| formula | space group | case | theory | remark | V/N [Å³/atom] | expt. |
|---|---|---|---|---|---|---|
| AlCNbTi | R3m, No. 160 | - | PBE | - | 14.5 | - |
| LT-LCO | - | - | PBE+U | - | 8.1 | LiCoO2 (R-3m): volume 8.06 Å³/atom (diffraction) |
| MgTiO3 | C2/m | - | PBE | - | 11.4 | MgTiO3 (R-3): volume 10.25 Å³/atom (diffraction) |
| rock-salt CsF | Fm-3m | - | PBE | - | 27.9 | volume 27.11 Å³/atom (diffraction) |
| FeGe2LiO6 | C2/c, No. 15 | - | PBE+U | - | 11.3 | FeGe2LiO6 (P21/c): volume 11.13 Å³/atom (diffraction) |
| HfRe2W2Zr | Imm2, No. 44 | - | PBE | - | 18.1 | - |
| Mo2ReS8Sn | P-6m2, No. 187 | - | PBE+D3(BJ) | - | 18.5 | - |
| ilmenite-type zinc metastannate | - | +2% biaxial strain in the (0001) plane | rigid-ion Morse (force field) | - | 11.5 | - |
| nickel monosilicide | Pmmn, No. 59 | +1.2% biaxial strain in the (010) plane | SevenNet-0 (machine-learned potential) | doubtful: it relaxed to a cell whose proportions differ from the given one's by over 8% | 11.7 | unstrained NiSi (Pnma): volume 12.10 Å³/atom (diffraction) |
| Al2Hf | Fd-3m, No. 227 | - | PET-OMat-S (machine-learned potential) | - | 17.3 | - |
| NiPdPt2Si4 | Pm, No. 6 | at 8 GPa | PBE | - | 13.9 | - |
| CdCu3O4 | Pm, No. 6 | at 15 GPa | PET-OMat-S (machine-learned potential) | - | 10.3 | - |
| BiNaO6Zr2 | R3, No. 146 | - | MACE-MPA-0 (machine-learned potential) | - | 14.2 | - |
| BiSbSe3 | R3m, No. 160 | - | r2SCAN+D4 | - | 28.2 | - |
| Al2GaInN4 | Pm, No. 6 | -2.4% biaxial strain in the (010) plane | PET-MAD-S 1.6 (machine-learned potential) | - | 11.5 | - |
| hafnium orthosilicate | R-3m, No. 166 | - | SevenNet-l3i5+D3(BJ) (machine-learned potential) | - | 22.4 | HfSiO4 (I41/amd): volume 10.73 Å³/atom (diffraction) |
| NbO6Zr2 | P-3m1, No. 164 | +1% biaxial strain in the (11-20) plane | PBE | - | 11.0 | - |
| Nb3O8Ti | C2/m, No. 12 | -3% biaxial strain in the (001) plane | MACE-MPA-0 (machine-learned potential) | - | 11.6 | - |
| AlGa2P3 | I-4m2, No. 119 | +1.5% biaxial strain in the (001) plane | PBE | - | 21.5 | - |
| O4TiW | Cmmm, No. 65 | - | PBEsol | - | 10.8 | - |
| InGaScN3 | I4mm | - | PBE | - | 12.1 | - |
| As7Ga8P | P3m1, No. 156 | -2.4% biaxial strain in the (0001) plane | GFN1-xTB (tight binding) | - | 23.0 | - |
| Al2C3Hf5 | R-3m, No. 166 | +0.5% biaxial strain in the (0001) plane | PBE | - | 16.1 | - |
| Fe2Ni3Pt3 | Pmmm, No. 47 | - | EAM (force field) | - | 12.2 | - |
| thallium bismuth sulfide | R-3m, No. 166 | - | PBE | - | 28.0 | volume 26.59 Å³/atom (295 K, diffraction) |
| BaNb2O6Sr | P4/mmm, No. 123 | at 5 GPa | SevenNet-0 (machine-learned potential) | - | 13.6 | - |
| LiSbTe2 | Pnnm, No. 58 | - | LDA | - | 27.8 | - |
| Gd2Pd2Rh4Tm3 | Pbam, No. 55 | - | PBE+U | - | 20.3 | - |
| C4GeSn5 | Imm2, No. 44 | - | r2SCAN | - | 18.2 | - |
| orthorhombic molybdenum digermanide | - | +1% uniaxial strain along [001] | r2SCAN | - | 15.8 | unstrained MoGe2 (Pnma): volume 15.65 Å³/atom (diffraction) |
| rhombohedral graphite (carbon) | R-3m, No. 166 | +1.5% biaxial strain in the (0001) plane | r2SCAN+rVV10 | - | 9.0 | unstrained C (R-3m): volume 8.74 Å³/atom (diffraction) |
| CGe3Si3Sn | Pmm2, No. 25 | - | PBEsol | - | 19.2 | - |